a-Al₂O₃ with a surface OH coverage of 7.2 per nm², reaction O-H* + MoO2Cl2 → O-MoO2Cl* + HCl at a full inhibitor layer of butyltrihydroxysilane (bound by Si(nBu)(OH)3 + OH* → SiC4H11O3* + H2O; 3.6 per nm²), less one molecule per cell,, 1.11 nm² of surface per supercell by HSE06-D3(BJ)//r2SCAN+rVV10 (remark: not checked against measurements; an unconfirmed saddle; one patch of a glass that a learned potential made; the slab has a lower form) → transition-state energy referenced to the reactants at infinite separation -0.95 eV, activation barrier relative to the adsorbed state 0.12 eV
the gas-phase reaction Si(nPr)(NMe2)3 → SiH(NMe2)3 + propene by transition-state theory on PBE0-D3(BJ) (remark: not checked against measurements) → base-10 logarithm of the high-pressure limiting rate constant (in s⁻¹) at 200 °C -24.4, base-10 logarithm of the high-pressure limiting rate constant (in s⁻¹) at 300 °C -17.9, base-10 logarithm of the high-pressure limiting rate constant (in s⁻¹) at 400 °C -13.3
C at the coincidence-site interface joining Mo(001) to TiN(001), 1 solute per 0.79 nm², 8:9 surface unit cell match, twist angle 45°, TiN strain -0.7% and -0.7% by DFT-PBEsol (remark: the same calculation in r2SCAN missed its lab check; an idealized interface, with no sites tried inside the TiN) → Rice-Wang strengthening energy per solute atom (positive = strengthening, negative = embrittling), solute remaining on the TiN surface 3.20 eV
Si–O bond cleavage in Si(OH)₂F-OSi(OH)₃ (a cluster model of SiO₂) by HF₂⁻ in aqueous solution, 3 additional explicit water molecules, 1 M etchant, associative mechanism by r2SCAN-D4/SMD//B3LYP-D4 (remark: this method missed its lab check; in ωB97M-V/SMD it lies below a neighboring minimum, so is no barrier from that side) → G_rel of the 2nd TS (H transfer, 25 °C, reference: reactants at infinite separation) 6.0 kJ/mol
Sc4BCl6 (Pbam), axes c < a < b by DFT-r2SCAN → unit-cell edge length a 11.989 angstrom, unit-cell parameter b 12.192 angstrom, c lattice constant 3.600 angstrom [experiment: a = 11.741, b = 12.187, c = 3.599 Å (diffraction, on the paper's own axes)]
(101)-oriented α-cristobalite SiO₂ with 4.9 single surface silanol groups per square nanometer, etch step (*O)3Si(OCH3) + HF(g) + H2O(g) → (*O)3SiF + CH3OH(g) + H2O(g) (HF replacing OCH3, with H2O as the proton's relay), simulation box with 1.63 nm² in-plane area by transition-state theory on HSE06-D3(BJ)//r2SCAN+rVV10 with a ωB97M-V cluster correction (remark: r2SCAN+rVV10 missed its lab check on barriers) → log10 of the elementary-step rate constant in s⁻¹ from the adsorbed state at T = 25 °C -10.6, log10 of the elementary-step rate constant in s⁻¹ from the adsorbed state at T = 250 °C -1.5, log10 of the elementary-step rate constant in s⁻¹ from the adsorbed state at T = 600 °C 3.3
isolated slab with 2 metal-atom layers built from bulk ferroelectric Pca21 Hf₀.₅Zr₀.₅O₂ in the (001) orientation, polar axis: c, ordering: alternate Hf and Zr planes, cell area: 26 Å², adsorbed per face: 2 H₂O/cell, positive-to-negative face transfer: 1 H⁺/cell by one-shot HSE06 on r2SCAN+rVV10 orbitals and geometries (remark: not checked against measurements; rough, as the bare film leaves this phase) → ΔE_ads per cell for H₂O on the clean film (negative for exothermic adsorption) -4.303 eV
NO adsorbed on N/Ti-terminated TiN(100) by detailed balance with unit sticking on r2SCAN+rVV10//rev-vdW-DF2 (remark: the same calculation in rev-vdW-DF2 missed its lab check on binding energies) → common logarithm of the desorption rate coefficient k_des in s⁻¹ at 200 °C -4.6, common logarithm of the desorption rate coefficient k_des in s⁻¹ at 300 °C -0.9, common logarithm of the desorption rate coefficient k_des in s⁻¹ at 400 °C 1.7
intermediate in the aqueous oxidation of the Si-Si bond of SiH(OH)-SiH2 in the ring SiH(OH)(SiH2)4 (a cluster model of amorphous silicon) by H2O2, 3 further explicit waters, etchant at 1 mol/L, multistep oxidation; at this point: adduct by ωB97M-V/SMD//B3LYP-D4 → Si–Si(leaving group) Wiberg bond index 0.83, IAO partial charge of the central Si 0.77 e, IAO charge q(Si) of the leaving atom 0.13 e
cyclo[CH(O)CHCHCHCH]* → CHCHCHCHCHO* on Ir(111) by optB88-vdW//rev-vdW-DF2 (remark: the same calculation in rev-vdW-DF2 missed its lab check) → barrier height from the adsorbed reactant to the transition state 0.77 eV
gas-phase dissociation Ru(allyl)I(CO)3 → Ru(allyl)(CO)3 + I by B2GP-PLYP-D3(BJ)//ωB97X-D3(BJ) (remark: not checked against measurements) → bond dissociation energy D_0 2.54 eV
tetragonal ZrO₂:Ti (P42/nmc, Ti at 6.25% of cations), epitaxially strained to the (001) plane of the polar phase at -3% biaxial strain, in its own lowest-energy orientation, single Zr₃₀Ti₂O₆₄ SQS by HSE06 on r2SCAN+rVV10 geometries (remark: not checked against measurements) → ΔE_HOMO relative to the polar Pca2_1 film, aligned at the anions -0.14 eV, lowest unoccupied level relative to that of the polar Pca21 film, aligned at the anions 0.28 eV
gas-phase reaction GaBr3(NH3) → GaBr3 + NH3 by CCSD(T)//PBE0-D3(BJ) → bond dissociation enthalpy at 298 K 120.8 kJ/mol
titanium monosilicide (TiSi) (Pnma), Al substitutional on Si by LAK + defect scattering theory (remark: not checked against measurements; only the initial slope, as a whole at.% may add far less) → orientationally averaged specific residual resistivity (dilute limit) 5.54 μΩ cm per at.%
an isolated pair of neutral Ca and Fe atoms, lowest electronic state found, relative to the separate atoms by scalar-relativistic LDA (remark: not checked against measurements) → interaction energy at a separation of 0.5 Å 983.5 eV, interaction energy at a separation of 0.6 Å 524.0 eV, interaction energy at a separation of 0.7 Å 280.5 eV, interaction energy at a separation of 0.8 Å 157.6 eV, interaction energy at a separation of 0.9 Å 92.16 eV, interaction energy at a separation of 1 Å 54.99 eV
gas-phase oxidative addition NbCp(CO)3 + H2 → NbH2Cp(CO)3 by ωB97M-V//ωB97X-D3(BJ) → Eckart tunnelling correction κ for the highest-energy TS at 100 °C 1, Eckart tunnelling correction κ for the highest-energy TS at 200 °C 1, Eckart tunnelling correction κ for the highest-energy TS at 300 °C 1, Eckart tunnelling correction κ for the highest-energy TS at 400 °C 1
parallel-stacked heterobilayer of PtSe₂ on GaSe sliding from the AbbA BcA to the AbbA CaB configuration, site letters run upward, cations lowercase and anions uppercase, layers constrained to equal in-plane lattice constants by DFT (LDA) (remark: not checked against measurements) → lattice constant 3.693 angstrom, change in the electrostatic potential step (top vacuum minus bottom vacuum) 166.7 mV, 2D switchable OOP polarization (half the absolute change in dipole moment per area) 0.738 pC/m, sliding barrier (out of AbbA CaB stacking) 21.92 meV per unit cell, sliding barrier per area (out of AbbA CaB stacking) 1.856 meV/Å², sliding barrier (out of AbbA BcA stacking) 20.55 meV per unit cell
bare W(110) surface, reaction Mo(cht)(CO)3 → C10H7MoO3* + H* (by C-H scission; Mo(cht)(CO)3 = tricarbonyl(cycloheptatriene)molybdenum) at a full inhibitor layer of 3-hexyne (bound by hexyne → C6H9* + ½ H2; 3.4 per nm²), less one molecule per cell,, surface cell area 1.48 nm², p = 10 Pa by transition-state theory on rev-vdW-DF2//r2SCAN+rVV10 (remark: not checked against measurements; from a constrained structure, not a true saddle; other bonds change too; the top may be a constrained point on the way into the layer; with estimated vibrations) → log k (base 10, k in s⁻¹) for the surface reaction from the adsorbed state at 250 °C 0.0
R-type 2L-MoS₂ in a sliding-induced stacking transition from AbA BcB to AbA CaC, compressive normal stress of 4 GPa across the layers, letters run bottom to top, capital letters denote anions by r2SCAN+rVV10 (remark: not checked against measurements) → in-plane lattice constant held at the single-layer value 3.171 angstrom, change in the electrostatic potential step (top vacuum minus bottom vacuum) 208.8 mV, 2D switchable OOP polarization (half the absolute change in dipole moment per area) 0.924 pC/m, sliding energy barrier 35.89 meV per unit cell, area-normalised energy barrier to interlayer sliding 4.121 meV/Å^2, interlayer shear strength 1126 MPa
loss of one Cl atom from adsorbed Al(CH₃)Cl to the Al/Sc-terminated Al₃Sc(111) surface, leaving Al(CH₃)* and Cl* by harmonic transition-state theory on rev-vdW-DF2 (remark: this method missed its lab check on barriers) → log10 of the rate constant of the forward reaction in s⁻¹ at 200 °C 10.8, log10 of the rate constant of the forward reaction in s⁻¹ at 300 °C 11.2, log10 of the rate constant of the forward reaction in s⁻¹ at 400 °C 11.4, log10 k_b (s⁻¹ per site, unit coverages) at 300 °C 11.2
an isolated pair of neutral Ge and Xe atoms, lowest electronic state found, relative to the separate atoms by scalar-relativistic PBE0 (remark: not checked against measurements) → interaction energy at a separation of 0.7 Å 836.3 eV, interaction energy at a separation of 0.8 Å 509.7 eV, interaction energy at a separation of 0.9 Å 314.9 eV, interaction energy at a separation of 1 Å 201.2 eV, interaction energy at a separation of 1.1 Å 133.3 eV, interaction energy at a separation of 1.2 Å 90.74 eV
tetragonal (P42/nmc) ZrO2 with Gd on 6.25% of the cation sites and F on 3.12% of the anion sites, stress-free, one quasi-random Zr30Gd2O62F2 cell by r2SCAN+rVV10 (remark: this method missed its lab check) → E − E_Pca2_1 23.6 meV per formula unit
Br-adsorbed Al(110) (θ = 2.2 Br/nm², initially adsorbate-free surface), reaction HBr(g) → Br(surface) + 1/2 H2(g), periodic surface cell, 0.90 nm² in area by RPBE//r2SCAN+rVV10 (remark: r2SCAN+rVV10 missed its lab check) → avg. reaction energy, zero to current coverage -1.30 eV
InGaZnO₄ quenched into the amorphous state at 270 K ps⁻¹, Ga atom (bonded to 5 O; to 4 O without the defect; 2.51 Å from the defect) at interstitial H (charge -1; as a hydroxyl; nearest metals Zn at 2.1 Å, Ga at 2.3 Å, Ga at 2.5 Å, In at 2.9 Å and In at 3.2 Å) by LAK on r2SCAN geometries (remark: such values missed their lab check; a learned potential made the glass; metals trap two of the electrons, and in HSE06 such forms are almost never as stable as charge +1; includes a lasting rearrangement of the glass) → nuclear quadrupole coupling constant C_Q of ⁷¹Ga -16.9 MHz